{"compound": "zinc-blende BP", "system": "cadmium atom occupying a boron lattice site, 1 in 27", "lab value": "undoped BP (adamantine, F-43m): band gap 2.0 eV (300 K)", "method": "DSH", "calculated widest gap near the Fermi level [eV]": 1.044, "calculated gap between filled and empty levels [eV]": 0.000}
{"compound": "SbAsP6", "space_group": "R3", "method": "PBEsol", "hole mass (harmonic mean over directions) [m_e]": 0.389, "shear modulus (Hill average) [GPa]": 17.18, "Young's modulus (Hill average) [GPa]": 45.05, "elastic constant C11 [GPa]": 73.02, "elastic constant C12 [GPa]": 37.36, "elastic constant C13 [GPa]": 29.63}
{"compound": "Na5Cl4Br", "space_group": "C2/m", "method": "r2SCAN+D3(BJ)", "mean electron mass [m_e]": 0.39}
{"compound": "Sn2PtSe6", "space_group": "P-31m", "method": "rVV10", "energy of formation [eV/atom]": -0.35}
{"compound": "Sn3Ge4Si5", "space_group": "Pm", "system": "phosphorus atom occupying a germanium lattice site (next to 2 Ge and 2 Si), 1 in 8", "method": "PBEsol", "density of states within about 0.4 eV of the Fermi level [states/eV per atom]": 0.151}
{"compound": "Hf2AlSi2 (100)", "space_group": "Immm", "system": "9.6 Å film", "method": "r2SCAN", "density of states within about 0.2 eV of the Fermi level [states/eV per atom]": 0.457}
{"compound": "Fe11Co", "space_group": "P-6m2", "method": "LAK", "density of states within about 0.4 eV of the Fermi level [states/eV per atom]": 1.300}
{"compound": "Mg6Tl3InGa6", "space_group": "C2", "method": "MACE-MPA-0 (machine-learned potential)", "highest zone-centre vibration of the computed cell [cm⁻¹]": 232.8, "energy of mixing from Mg3In2Ga3 and Mg3Tl2Ga3 in the Immm structure [meV/atom]": 2.470}
{"compound": "Cu2HgSiS4", "space_group": "Pmn21", "system": "antimony atom occupying a copper lattice site, 1 in 8", "method": "rMS-RPBEl", "calculated widest gap near the Fermi level [eV]": 0.604, "calculated gap between filled and empty levels [eV]": 0.604}
{"compound": "ScSbTe", "space_group": "Pnma", "system": "(100) surface, 15.0 Å film", "method": "HSEsol", "calculated band gap [eV]": 0.00}
{"compound": "Hf2Co5B4", "space_group": "Fmmm", "system": "manganese atom occupying a cobalt lattice site (site 1 of 3), 1 in 15", "method": "PBEsol", "density of states within about 0.4 eV of the Fermi level [states/eV per atom]": 0.533}
{"compound": "FeCo2Ge", "space_group": "Fm-3m", "lab value": "saturation moment per atom 1.385 μB (full-Heusler)", "method": "WC", "net moment [μB/atom]": 1.34}
{"compound": "Nb4Mo3Ru7", "space_group": "P2/m", "system": "tantalum atom occupying a molybdenum lattice site (8-fold site), 1 in 6", "method": "r2SCAN+SOC", "substitution energy [eV]": -1.30}
{"compound": "ordered Cs0.5K0.5C (010)", "space_group": "Pnma", "system": "11.7 Å film", "method": "HSE06", "calculated smallest direct gap [eV]": 3.380}
{"compound": "Ti3NbC2N2", "space_group": "Pm", "method": "HSE06", "density of states within about 0.4 eV of the Fermi level [states/eV per atom]": 0.289}
{"compound": "Sb2AsS2", "space_group": "C2/m", "method": "r2SCAN+D3(BJ)", "mean distance from S to its nearest neighbour [Å]": 2.470}